DFT results

formula, space group, case, theory, remark, result, experiment
CaC2-type LuC2, I4/mmm, -, RPBE, -, formation energy -0.12 eV/atom, formation enthalpy = -117 kJ/mol (298 K)
BaGa2Ge2O8, P2_1/c, -, B3LYP, "of the electrons alone, at long wavelengths", refractive index 1.66; optical anisotropy Δn 0.0225, -
perovskite SmCrO3, -, -, rVV10, -, a 5.603 angstrom; b 7.714 angstrom; lattice parameter c 5.395 angstrom, "a = 3.812 Å (perovskite, cubic or pseudocubic cell, on the paper's own axes)"
LuNi2B2C, I4/mmm, -, rVV10, -, longitudinal sound speed cl 5.81 km s⁻¹; shear-wave speed 2.94 km s⁻¹; Debye temperature 439 K, "Debye temperature = 360 K (calorimetric, specific heat)"
Na2ZnGe2Se6, I4/mcm, lattice parameters and atomic positions from r2SCAN+rVV10, an optimally tuned hybrid with spin-orbit coupling, -, calculated E_gap 2.86 eV, Na2ZnGe2Se6 (tetragonal): band gap = 2.36 eV
Rb3Sb2Br9, P-3m1, -, vdW-DF2, -, formation energy -1.20 eV/atom, -
K4Nb6O17, Pna2_1, -, DFT-LDA, -, highest vibrational frequency at Γ including longitudinal-transverse optical splitting 946 1/cm, -
BaIn2O4, P21/c, -, SCAN, -, a 10.404 angstrom; b 5.839 angstrom; lattice parameter c 14.456 angstrom; crystallographic angle β 110.06 deg, -
half-Heusler ZrNiSn, F-43m, -, B3LYP, -, calculated direct band gap 1.64 eV, "smallest direct gap = 1.0 eV (half-Heusler, single crystal, optical reflectivity with Kramers-Kronig analysis)"
CsYCdSe3, Cmcm, -, revTPSS, -, V/N 31.8 Å^3/atom, "volume = 30.91 Å³/atom (153 K, diffraction)"
InNbO4, P2/c, -, r²SCAN, -, single-crystal elastic constant C33 295 GPa; single-crystal elastic constant C44 69.9 GPa; single-crystal elastic constant C66 59.6 GPa, -
linnaeite (Co3S4), -, -, PBE+D3, D3 may have made this false, V/N 13.9 Å^3/atom, volume = 14.91 Å³/atom (diffraction)